Q: What does GW (G0W0@r²SCAN) give for InTlCs2S4 (No. 5)?
A: The calculated band gap is 3.76 eV.

Q: What does DFT (r2SCAN) give for Ni3Sc3Y2 (No. 14)?
A: The density is 4.99 g/cm³, the energy above competing phases is 18 meV/atom, the cohesive energy is 4.62 eV/atom and the states at Fermi level is 1.03 per eV per atom.

Task: estimate the DFT (r2SCAN) result for Ca4As2Te (No. 122).
Answer: shear modulus 28 GPa and Young's modulus 69 GPa

Task: estimate the r²SCAN+U result for WMnO4 (No. 109).
Answer: volume 11.7 Å³/atom
Measurements on WMnO4 (P2/c) find a volume of 11.50 Å³/atom (diffraction).

Q: What does DFT (r2SCAN) give for CoMnGe2 (No. 31) (remark: the magnetic order is undecided)?
A: The net moment is 1.01 μB/atom.

Task: estimate the r²SCAN+DMFT at 600 K, paramagnetic result for Li4Ni3Pd3Nb2O16 (Cm).
Answer: largest instantaneous local moment along one axis by DMFT 1.90 μB, paramagnet's largest lasting local moment along one axis by DMFT 1.86 μB and gap of the paramagnet by DMFT 1.6 eV

Task: estimate the DFT (r2SCAN) result for Mo2ZrN4 (No. 19).
Answer: volume 11.3 Å³/atom

Task: estimate the DFT (r2SCAN) result for PdY3H5 (No. 47).
Answer: volume 12.8 Å³/atom

Task: estimate the DFT (r2SCAN) result for FeNb2 (No. 47).
Answer: shear modulus 52 GPa and Young's modulus 142 GPa

Q: What does r²SCAN+U give for CuAlO5As (No. 62)?
A: The net moment is 0.00 μB/atom.

Q: What does DFT (r2SCAN) give for Mg3Au2Al5 (P21/m)?
A: The net moment is 0.00 μB/atom.

Q: What does DFT (r2SCAN) give for NbCu3S4 (No. 82)?
A: The volume is 20.1 Å³/atom.
As measured, NbCu3S4 (P-43m) has a volume of 20.80 Å³/atom (294 K, diffraction).

Task: estimate the r²SCAN+rVV10 result for the (211) surface of CdIn2GeAs4 (I-4).
Answer: surface energy 0.73 J/m2

Task: estimate the r²SCAN+U result for YCoB2O6 (No. 148).
Answer: energy of formation -2.65 eV/atom

Task: estimate the r²SCAN+rVV10 result for MoSi2O7 (No. 100).
Answer: net moment 0.00 μB/atom

Q: What does DFT (r2SCAN) give for WSi (No. 62)?
A: The volume is 15.0 Å³/atom.